Compound  Functional  Incompressibility [GPa]  lab value
portlandite (CaO<sub>2</sub>H<sub>2</sub>)  HSE06+D3, Reuss's bound, as under hydrostatic pressure  38  bulk modulus 37.8 GPa (powder, static compression)